Simulation summary

Ag<sub>2</sub>BaHfS<sub>2</sub>Se<sub>2</sub> (C2) was studied in DD-r2SCANH+SOC, where its calculated band gap equals 1.90 eV.

Sc3Ir3Rh3AlGa2 (Imm2) was studied in BEEF-vdW, where its calculated band gap equals 0.00 eV.

indium sulfide (InS) (Pnnm) was studied in HSE06 (remark: doubtful: the result may owe much to the strain of another method's geometry), where its calculated band gap equals 2.23 eV. In experiments on it, the band gap is 2.11 eV (orthorhombic, single crystal, 10 K, optical absorption).

RbCdYBr5Cl (P1) (-1% uniaxial strain along [001]) was studied in AM05, where its calculated band gap equals 3.33 eV.

potassium thallium fluoride (K<sub>3</sub>TlF<sub>4</sub>) (Pm-3m) was studied in r2SCAN-L, where its calculated band gap equals 3.75 eV.

Within HSE06, cadmium mercury zinc sulfide (Cd<sub>2</sub>HgZnS<sub>4</sub>) (R3m) is found to have a calculated band gap of 1.62 eV.

Within PBEsol, yttrium scandium indium nitride (YSc<sub>2</sub>In<sub>2</sub>N<sub>5</sub>) (R-3m) (-0.75% (0001) biaxial strain) is found to have a calculated band gap of 1.20 eV.

Within HISS, Co<sub>4</sub>GeSi (P4/mmm) is found to have a calculated band gap of 0.00 eV.

ZnHg3Te4 (Amm2) was studied in HSE06, where its calculated band gap equals 0.38 eV.

beryllium zinc selenide (Be<sub>3</sub>ZnSe<sub>4</sub>) (P-43m) (5 GPa) was studied in HSE06, where its calculated band gap equals 3.43 eV.

Within r2SCAN+SOC, the Sc-Ir-Ag compound ScIrAg<sub>6</sub> (Fm-3m) (lattice parameters set to ScIrRh<sub>6</sub> values) is found to have a calculated band gap of 0.00 eV.

Within WC, RbIBr2 (R-3m) is found to have a calculated band gap of 1.88 eV.

Within mTASK, cesium yttrium indium iodide (CsYIn<sub>2</sub>I<sub>6</sub>) (R3) is found to have a calculated band gap of 3.33 eV.

Within HSE06, cobalt hafnium germanide (Co<sub>2</sub>HfGe<sub>2</sub>) (I4/mmm) is found to have a calculated band gap of 0.00 eV.

sodium indium iodide (NaIn<sub>2</sub>I<sub>3</sub>) (Immm) (-1.5% (010) biaxial strain) was studied in HSE06, where its calculated band gap equals 2.07 eV.

Within TASK, rhombohedral graphite (C) (R-3m) (-1% uniaxial strain along [11-20]) is found to have a calculated band gap of 0.00 eV. When unstrained C (diamond, Fd-3m) is measured, the band gap is 5.33 eV.